Computed values

Ti2WCo3Ge3 (Amm2) was studied in DFT-HSE06, where its calculated VBM–CBM gap equals 0.0 eV.
tetragonal HfNbSn (I4/mmm, no. 139) was studied in BEEF-vdW, where its calculated VBM–CBM gap equals 0.0 eV.
a (10-10)-oriented hexagonal NbPdSi surface (P-62m, no. 189) (14.8 Å thick film) was studied in DFT-HSE06, where its calculated VBM–CBM gap equals 0.0 eV.
tetragonal Sc5ZrRh4 (P4/mmm, no. 123) was studied in v2-sregTM, where its calculated VBM–CBM gap equals 0.0 eV.
The (11-20) surface of CdGa2HfO6 (P-3m1) (3.4 Å film) was studied in DFT-HSE06, where its calculated VBM–CBM gap equals 4.0 eV.
The (100) surface of Sr2MgZnBi4 (I-4m2) (6.8 Å film) was studied in HISS, where its calculated VBM–CBM gap equals 0.0 eV.
a (10-10)-oriented hexagonal AgAlO2 surface (P6_3/mmc, no. 194) (5.0 Å thick film) was studied in SG4, where its calculated VBM–CBM gap equals 1.2 eV. Experimentally, bulk AgAlO2 (Pna21) has a band gap of 2.83 eV.
a (10-10)-oriented trigonal Fe2Co2PtNi surface (P-3m1, no. 164) (10.5 Å thick film) was studied in DFT-r2SCAN, where its calculated VBM–CBM gap equals 0.0 eV.
Within DFT-HSE06, hexagonal ScCu2Al3 (P6/mmm, no. 191) is found to have a calculated VBM–CBM gap of 0.0 eV.
a (11-20)-oriented rhombohedral CdZn2S3 surface (R3m, no. 160) (7.8 Å thick film) was studied in DFT-HSE06, where its calculated VBM–CBM gap equals 3.3 eV.
Within HSE12s+SOC, a (110)-oriented monoclinic SnSeTe surface (C2/m, no. 12) (15.1 Å thick film) is found to have a calculated VBM–CBM gap of 0.0 eV.
Within sX-LDA, orthorhombic SbAsTe3 (Pnma, no. 62) is found to have a calculated VBM–CBM gap of 0.6 eV.